Computed values

## Fr2Ga2P2O in C2/m
PET-MAD-S 1.6 (machine-learned potential) results
atomic volume: 26 Å³/atom

## tetragonal Ti3RuNiCu in #99
HSE12 results
N(E) within ~0.4 eV of EF: 0.445 states/eV per atom

## tetragonal ScPt2Zn in #139, -0.75% axial strain in the [100] direction
SCAN+rVV10 results
atomic volume: 15 Å³/atom

## orthorhombic Mg2OS in #59, (001)-plane biaxial strain: +0.8%
DFT (PBEsol) results
E_strained − E_unstrained: 0.900 meV/atom
average in-plane stress (tensile positive): 1.573 GPa

## orthorhombic Cs2Li4BiSb in #25
LDA (VWN) results
average electron effective mass: 0.16 mₑ

## tetragonal TaWGeSi3 in #99
r2SCAN meta-GGA results
N(E) within ~0.4 eV of EF: 0.219 states/eV per atom

## rhombohedral Sc3Al2AgSe8 in #160
DFT (PBEsol) results
ΔEf: -1.2 eV per atom

## rhombohedral InAl3PSb3 in #160
r2SCAN meta-GGA results
average electron effective mass: 0.11 mₑ

## tetragonal Ba4SSe3 in #123
DD-RSH-CAM results
calculated band gap: 3.5 eV

## rhombohedral LiNi in #166, lattice parameters set to MgNi values
PBEsol+SOC results
calculated band gap: 0.0 eV

## hexagonal Ti3Ni3GeSi2 in #189
optB86b-vdW results
ΔEf: -0.8 eV per atom

## tetragonal AgHg2AlTe4 in #121, under 1.5 GPa
OFR2 results
calculated band gap: 0.4 eV

## Heusler Co2FeSi
WC results
N(E) within ~0.2 eV of EF: 1.208 states/eV per atom
average vF: 2.091 10⁵ m/s
spin polarisation near the Fermi level: -68.74 %
largest single-site spin moment (m_max): 2.720 μB
experiment: ordered moment = 2.6 μB (L2_1 full Heusler, for Fe, 300 K, XMCD at L2)

## orthorhombic Ta2PtPd in #65
PET-OMat-S (machine-learned potential) results
frequency of the lowest Γ-point optical mode (negative values denote imaginary frequencies): 61.05 1/cm

## rhombohedral ZnAl4P4S in #160, lattice parameters set to ZnGa4P4S values
MACE-MPA-0 (machine-learned potential) results
frequency of the lowest Γ-point optical mode (negative values denote imaginary frequencies): 59.10 1/cm

## Cd2Pb2S3Se in Pmm2
DFT (PBEsol) results
remark: doubtful
mean electronic dielectric constant ε∞: 7.269
mean long-wavelength refractive index: 2.696

## monoclinic Cu2ZnSnSe3Te in #8
PET-MAD-S 1.6 (machine-learned potential) results
frequency of the lowest Γ-point optical mode (negative values denote imaginary frequencies): 59.16 1/cm

## triclinic VMoNi10 in #2
DFT (PBEsol) results
atomic volume: 11 Å³/atom

## cubic La6AlInC2 in #225
OFR2 results
atomic volume: 28 Å³/atom

## Lu2Ir3Ga in R-3m
PET-OMat-S (machine-learned potential) results
arithmetic mean of the Voigt and Reuss shear moduli: 71.79 GPa
isotropic Young's modulus in the Voigt–Reuss–Hill (VRH) scheme: 189.0 GPa
elastic stiffness c11: 298.0 GPa
elastic stiffness c12: 104.8 GPa
elastic stiffness c13: 106.7 GPa
elastic stiffness c33: 312.7 GPa

## rhombohedral ScIn3GaN5 in #160
PET-MAD-S 1.6+D3(BJ) (machine-learned potential) results
atomic volume: 14 Å³/atom

## monoclinic SrAsH in #11, +1.6% (010) biaxial strain, out-of-plane dimension fixed
DFT (PBEsol) results
remark: without LO-TO splitting
top zone-centre optical mode: 1873 1/cm

## tetragonal Cu3Si in #139
DFT (PBEsol) results
N(E) within ~0.2 eV of EF: 0.241 states/eV per atom
average vF: 8.842 10⁵ m/s
direction-averaged ωp: 7.122 eV
intraband plasma energy for polarisation parallel to the basal plane: 7.469 eV
unscreened plasma frequency along c: 6.374 eV
orientationally averaged ρλ figure of merit: 9.413 10⁻¹⁶ Ω m²

## Co5Ge in Amm2
HISS results
remark: doubtful: the cell isn't fully relaxed
magnetic moment per atom: 1.6 μB per atom